{"compound": "Mn6RuPtN2", "space_group": "P4/mmm", "system": "-1% biaxial strain in the (110) plane", "method": "GGA-PBE", "remark": "doubtful", "average volume per atom [A^3/atom]": 11.6}
{"compound": "AgGaSSe", "space_group": "Cc, #9", "method": "PET-OMat-S (machine-learned potential)", "formation enthalpy [eV per atom]": -0.48}
{"compound": "Ti3GeO8", "space_group": "Cm, #8", "system": "(100) plane strained biaxially by -1.5%", "method": "GFN1-xTB (tight binding)", "remark": "doubtful: it relaxed to a cell whose proportions differ from the given one's by over 8%", "harmonic average of the effective mass of holes over crystal directions [mₑ]": 1.302, "E(ε) − E(0) [meV/atom]": 3.526, "mean in-plane stress σ∥ (positive = tensile) [GPa]": -3.661}
{"compound": "Ca3BiPO7", "space_group": "I4mm, #107", "method": "GGA-PBE", "density [g cm⁻³]": 4.441, "mean NN distance [Å]": 1.982, "lattice constant a [Å]": 3.654, "lattice parameter c [Å]": 26.45, "mean P-site bond distance (CN = 6) [Å]": 1.768}
{"compound": "niobium phosphide NbP", "space_group": "P6_3/mmc, #194", "method": "r2SCAN meta-GGA", "average volume per atom [A^3/atom]": 15.9}
{"compound": "lithium bismuth oxide LiBiO3", "space_group": "R-3c, #167", "system": "at the lattice parameters of LiNbO3", "method": "GGA-PBEsol", "remark": "without LO-TO splitting", "highest Γ-point phonon frequency [cm-1]": 746}
{"compound": "TiAl3N4", "space_group": "Pm-3m", "method": "GGA-PBEsol", "mean density of states in a window of roughly ±0.2 eV centred on EF [states/eV per atom]": 0.167}
{"compound": "tin scandium selenide SnSc2Se4", "system": "2D sheet", "method": "HSE06 hybrid DFT", "calculated band gap [eV]": 0.79}
{"compound": "α-quartz SiO2", "space_group": "P3221", "method": "non-SCC DFTB (tight binding)", "softest optical mode frequency at q = 0 (negative if unstable) [cm-1]": 110.8}
{"compound": "TaO2", "space_group": "Fm-3m", "system": "at 6 GPa", "method": "r2SCAN meta-GGA", "remark": "doubtful: it includes the strain energy of another functional's geometry", "enthalpy relative to the rutile phase [meV/atom]": 237.2}
{"compound": "zinc-blende GaAs", "space_group": "F-43m", "system": "-3% uniaxial strain along [001]", "method": "Tersoff (force field)", "remark": "without LO-TO splitting", "highest Γ-point phonon frequency [cm-1]": 357, "experimental value": "unstrained GaAs (F-43m): highest zone-centre phonon 268.2 cm⁻¹ (far-infrared ellipsometry)"}
{"compound": "cubic double perovskite Ba2YBiO6", "method": "HSE06@PBE", "calculated Eg^dir [eV]": 3.978}
{"compound": "FeAlF5", "space_group": "Immm", "system": "+2.25% uniaxial strain along [010]", "method": "GGA-PBEsol", "lattice constant a [Å]": 3.570, "lattice parameter b [Å]": 6.339, "lattice parameter c [Å]": 7.478, "density [g cm⁻³]": 3.490, "mean NN distance [Å]": 1.832, "shortest Fe–X distance (X in the first shell) [Å]": 1.929, "experimental value": "FeAlF5 (Immm): a = 3.557, b = 6.203, c = 7.429 Å (diffraction, on the paper's own axes)"}
{"compound": "C15 ScAl2", "space_group": "Fd-3m, #227", "system": "at 5 gigapascals", "method": "GGA-PBE", "softest optical mode frequency at q = 0 (negative if unstable) [cm-1]": 163.7}
{"compound": "PdNi intermetallic", "space_group": "P-3m1, #164", "system": "-3% (0001) biaxial strain, out-of-plane dimension fixed", "method": "GGA-PBE", "calculated band gap [eV]": 0.00}
{"compound": "W4Ag3 intermetallic", "space_group": "Fmm2, #42", "method": "r2SCAN+rVV10", "calculated band gap [eV]": 0.00}
{"compound": "ω-Mo", "method": "DFT-LDA", "mean density of states in a window of roughly ±0.2 eV centred on EF [states/eV per atom]": 1.277, "average vF [10⁵ m/s]": 4.337, "ΔE vs. BCC [meV/atom]": 411.7}
{"compound": "rock-salt SnP", "space_group": "Fm-3m, #225", "method": "PBEsol+SOC", "mean density of states in a window of roughly ±0.2 eV centred on EF [states/eV per atom]": 0.323, "average vF [10⁵ m/s]": 13.94}
{"compound": "hafnium titanium silicide HfTi3Si4", "space_group": "Pmmm, #47", "system": "(001) plane strained biaxially by +3%", "method": "GGA-PBEsol", "average volume per atom [A^3/atom]": 15.3}
{"compound": "Fe3PtNi", "space_group": "P4mm", "system": "+2.4% uniaxial strain along [001], other dimensions held", "method": "PET-OMat-S (machine-learned potential)", "E(ε) − E(0) [meV/atom]": 4.707, "tension-positive uniaxial stress [GPa]": 4.860}
{"compound": "barium strontium hafnium oxide BaSrHf2O6", "space_group": "Fm-3m, #225", "method": "HSE06 hybrid DFT", "calculated Eg^dir [eV]": 5.219}
{"compound": "Ag11CuSn4 intermetallic", "space_group": "Pm, #6", "method": "SevenNet-0 (machine-learned potential)", "formation enthalpy [eV per atom]": -0.02}
{"compound": "strontium hafnium iron oxide Sr2HfFeO6", "space_group": "Fm-3m, #225", "system": "(001) plane strained biaxially by +1.6%", "method": "GGA-PBEsol", "mean density of states in a window of roughly ±0.2 eV centred on EF [states/eV per atom]": 0.376, "spin polarisation near the Fermi level [%]": -99.99, "maximum atom-resolved spin moment [μ_B]": 1.665}
{"compound": "zirconium titanium silicide ZrTi3Si8", "space_group": "C222, #21", "system": "uniaxial strain ε = +2% along [100]", "method": "GGA-PBEsol", "average volume per atom [A^3/atom]": 14.7}